DFT results

Calculations on rock-salt niobium carbide with SCAN yield an electronic DOS in a window of about ±0.2 eV centered on the Fermi energy of 0.359 states/eV per atom and an average electron speed at the Fermi level of 8.326 10⁵ m/s.
With PBE+U, we obtain for Eu3AsBr3 (space group I4132) an E_form of -2.05 eV per atom.
Calculations on α-NaFeO2-type potassium bismuth sulfide with TPSS yield an E_form of -0.85 eV per atom.
Calculations on tin dioxide (space group P3_221, trigonal) with PET-MAD-S 1.6 (machine-learned potential) yield a mean atomic volume of 16.8 Å^3/atom. Experiment gives SnO2 (P42/mnm) a volume of 11.91 Å³/atom (diffraction).
Calculations on Ga2AlAs2Sb (space group Imm2, orthorhombic) (-0.75% [100] uniaxial strain) with DFT (LDA) yield a mean atomic volume of 24.1 Å^3/atom.
Calculations on Mn2Co2N (space group P4/mmm) with DFT (r2SCAN) (remark: doubtful: it includes the strain energy of another functional's geometry) yield an E_form of -0.12 eV per atom.
With hybrid DFT (HSE06), we obtain for Sc5GaN6 (space group P3m1) (on the lattice of In5GaN6) a theoretical smallest direct gap of 3.250 eV.
Calculations on CdCl2 (space group R-3m) (-1% uniaxial strain along [11-20]) with DFT (LDA) yield an elastic strain energy of 0.470 meV per atom and a uniaxial stress (tension positive) of -0.506 GPa.